First-principles data

NdNiSb2 [P4/nmm]; r2SCAN (remark: 4f moments left out); magnetic moment: 0.00 μB per atom
orthorhombic TiMo$_2$B$_4$ [Immm]; r2SCAN; magnetic moment: 0.00 μB per atom
orthorhombic BaBiO$_2$I [Cmcm]; DD-r²SCANH with spin-orbit coupling; difference between the lowest direct and fundamental band gaps (E$_{dir}$ − E$_g$) in DD-r2SCANH: 0.12 eV
cubic Cd$_2$Ta$_2$O$_7$ [Fd-3m], (110) surface plane; r²SCAN+rVV10; VBM depth below vacuum (semi-local functional): 5.27 eV; depth of the conduction band minimum below the vacuum level in semilocal DFT: 2.65 eV
rhombohedral ThNF [R-3m], (0001) surface plane; r²SCAN+rVV10; VBM depth below vacuum (semi-local functional): 4.27 eV; depth of the conduction band minimum below the vacuum level in semilocal DFT: 1.72 eV
Ti2OsAu2 [I4/mmm]; r²SCAN+rVV10; crystallographic density D$_x$: 14.40 g/cm³; energy above the lowest-energy combination of other phases: 107 meV per atom; cohesive energy: 5.72 eV per atom; density of states at the Fermi level: 0.53 per eV per atom
tetragonal CdGaAlTe$_4$ [I-4]; HSE06+D3; average volume per atom: 30.4 A^3/atom
tetragonal LaPt$_2$B$_2$C [I4/mmm], (112) surface plane; r2SCAN; surface energy per unit area: 1.10 J/m²
CaRuSiH [P4/nmm]; HSE06; theoretical bandgap: 0.00 eV
Ge: germanium with 1 B, 1 Sn and 2 H added, and 3 Ge removed, in charge state −1, structure 33dbb8; our DFT code (PBEsol); E − E$_{initial}$: -0.73 eV
cubic Pr$_4$PtP$_3$ [Pm-3m]; r2SCAN; average volume per atom: 26.6 A^3/atom
Mg2Sn [P-62m]; r2SCAN; crystallographic density D$_x$: 3.91 g/cm³; energy above the lowest-energy combination of other phases: 79 meV per atom; cohesive energy: 2.41 eV per atom; density of states at the Fermi level: 0.25 per eV per atom [measured: Mg2Sn (Fm-3m): density = 3.591 g/cm³]
lithium-doped SnS with a dopant concentration of 10^20.2 cm⁻³, annealed at 275 °C after growth at 600 °C, an anion share of 1 and a hydrogen partial pressure of 10^−2.5 bar; VASP (PBEsol with hybrid band edges) (remark: hydrogen from H2 or its compound with the anion, whichever gives it the lower chemical potential); log₁₀ of the hole density in cm⁻³: 20.20; acceptor ionisation energy: 0.00139 eV; base-10 logarithm of the equilibrium solubility in cm⁻³: 20.22; dopant chemical potential relative to saturation: -0.00812 eV
X1 phase Y$_2$SiO$_5$; PBEsol; theoretical bandgap: 4.77 eV [measured: Y2SiO5 (C2/c): optical gap = 6.69 eV (8 K)]
hexagonal Th$_2$Sn [P6$_3$/mmc]; PBE; magnetic moment: 0.00 μB per atom
Tb5Al4C6H2 [R3m]; r2SCAN; heat of formation: -0.46 eV per atom